[r2SCAN+rVV10] CaY2HfTe6 [P-31m]: total magnetic moment per atom = 0.00 μ_B/atom
[r2SCAN] Pt11Ge6 [C222], (021) surface plane: γ_surf = 1.08 J/m2
[r2SCAN] Ag3SiO4 [C2/c]: shear modulus G = 18 GPa, E = 52 GPa
[r2SCAN] CsMgBi [Cmcm]: enthalpy of formation = -0.60 eV/atom
[r2SCAN] Tl2WO4 [Pnma]: enthalpy of formation = -1.75 eV/atom; vs lab value: Tl2WO4 (phase not stated): formation enthalpy -1159 kJ/mol, or -1.716 eV/atom (298 K)
[PBEsol] KBa7Sc4Nb4O24 [P-43m], neutral v_O, under oxygen-rich conditions: defect formation enthalpy ΔHf = 0.40 eV
[r2SCAN] RbCa3FeTa3O13 [P21]: density ρ = 6.06 g cm⁻³, decomposition energy (negative if stable) = 14 meV atom⁻¹, cohesion energy = 6.41 eV/atom
[r2SCAN] TiMo3N3 [Pm-3m]: bulk elastic modulus = 329 GPa
[r2SCAN] CsCuZrSe2S [Cmcm]: density ρ = 5.12 g cm⁻³, cohesion energy = 4.44 eV/atom
[r2SCAN+rVV10] Ca2ScSbN4 [P2/c]: volume per atom = 12.8 Å^3/atom
[PBEsol] Cu6Ga2Al [P-62m]: bulk elastic modulus = 141 GPa
[r2SCAN+rVV10] NaBi15O8F32 [P1]: density ρ = 8.46 g cm⁻³, decomposition energy (negative if stable) = 54 meV atom⁻¹, cohesion energy = 3.97 eV/atom
[PBEsol] Sn3Ta7O20 [C2/c]: enthalpy of formation = -2.55 eV/atom
[r2SCAN] α-TeO2 [P41212], (201) surface plane: γ_surf = 0.47 J/m2
[r2SCAN+rVV10] chalcopyrite CuInS2 [I-42d]: volume per atom = 20.9 Å^3/atom; vs lab value: volume 21.04 Å³/atom (diffraction)
[r2SCAN] U3Au3Sn4 [I-43d]: density ρ = 11.86 g cm⁻³, decomposition energy (negative if stable) = -16 meV atom⁻¹, cohesion energy = 4.38 eV/atom, electronic DOS g(EF) = 0.59 per eV per atom